1. C₃Nb₂W₂ in I4/mmm, neutral interstitial oxygen atom, 35-atom cell, from the pure elements: DFT-PBEsol ΔEf -2.52 eV
2. BiSbSnTe₄ in R3̄m, freestanding sheet, 1 layer: DFT (LDA) (remark: doubtful: it includes the strain energy of another functional's geometry) ΔEf -0.16 eV per atom
3. PbCaZrTiO6 in I-4: DFT-PBE (remark: doubtful: the cell and its end members may not have kept one structure) energy of mixing ΔE_mix (reference states: PbCaTi₂O₆ and PbCaZr₂O₆, both in space group I4̄2m) 4.036 meV per atom
4. MoTi in Cmmm, (100) facet, 4.8 Å film: DFT (LDA) surface formation energy 2.99 J/m2
5. ordered In₀.₄Ga₀.₆As in Cm, neutral indium-on-gallium antisite (site 3 of 3), 40-atom cell, from the pure elements: DFT-PBEsol ΔEf 0.23 eV
6. MgZnF4 in Cmmm, (100) surface, 6.7 Å film: PBE0@PBE ionisation energy 11.44 eV
7. HfZr2Se6 in R-3, sheet, 2 layers: HSE06@PBE calculated minimum direct band gap 2.067 eV
8. ordered Li₂TiSi₀.₅Ge₀.₅O₅ in P4̄m2: DFT-PBE (remark: doubtful: it includes the strain energy of another functional's geometry) energy of mixing ΔE_mix (reference states: Li₂TiGeO₅ and Li₂TiSiO₅, both in space group P4/nmm) 1.871 meV per atom
9. ordered In₀.₂₅Al₀.₇₅As in Cm, (010) facet, 4.1 Å film: DFT-PBE conduction band minimum below the vacuum level 3.57 eV
10. wurtzite ZnTe in P63mc, (11-20) surface, 6.4 Å film: DFT-PBEsol calculated bandgap 1.92 eV [measured: ZnTe (P63mc): optical gap = 3.13 eV (nanostructure, 1.5 nm, (11-20) face, UV-Vis absorption)]
11. ordered Si₀.₅Ge₀.₂₅Sn₀.₂₅ in P3m1, bismuth replacing tin, 25% Bi: DFT (LDA) DOS within ~0.4 eV of EF 0.204 states/eV per atom
12. yttrium oxide in R3̄c, (0001) facet, 10.1 Å film: HSE06@PBE ionisation energy 4.78 eV
13. L12 Pt₃Ti in Pm3̄m, (111) facet, 9.0 Å film: DFT-PBEsol surface formation energy 2.03 J/m2
14. N₇Nb₆Ta in P6̄m2: SevenNet-l3i5 (machine-learned potential) B0 337 GPa
15. AsCdO₃, freestanding sheet: DFT-PBEsol ionisation energy 7.30 eV
16. ordered Cd₀.₅Hg₀.₅Te in P3m1, (112̄0) facet, 4.7 Å film: MACE-MPA-0 (machine-learned potential) surface formation energy 0.10 J/m2
17. As₃NSi₃ in P6₃/m, (0001) facet, 9.6 Å film: HSE06@PBE ionisation energy 5.58 eV
18. ordered Sn₀.₁₂₅Si₀.₃₇₅Ge₀.₅ in P4̄3m: GFN1-xTB (tight binding) V/N 24.1 Å³ per atom
19. MgO in Fm-3m, (110) surface, 6.0 Å film: DFT-PBE conduction band minimum below the vacuum level 2.77 eV [measured: MgO (Fm-3m): electron affinity = 1.2 eV]
20. aluminum arsenide in I4̄m2, germanium replacing arsenic, under -1% of biaxial strain in the (001) plane, 1 in 27: DFT-PBEsol (remark: doubtful) net spin magnetic moment per cell 0.497 μ_B, maximum spin magnetic moment on a single atom 0.042 μ_B
21. monoclinic gallium oxide, (100) facet, 6.0 Å film: HSE06@PBE conduction band minimum below the vacuum level 4.40 eV [measured: electron affinity = 4 eV (single crystal, (100) face, photoemission spectroscopy)]
22. InAl2P3 in P3m1, (11-20) surface, 4.0 Å film: DFT-PBE surface formation energy 0.59 J/m2
23. AlGa₂Sb₃ in C222₁: DFT-PBEsol V/N 28.8 Å³ per atom
24. zincblende Si₀.₅Ge₀.₅: LAK calculated minimum direct band gap 2.368 eV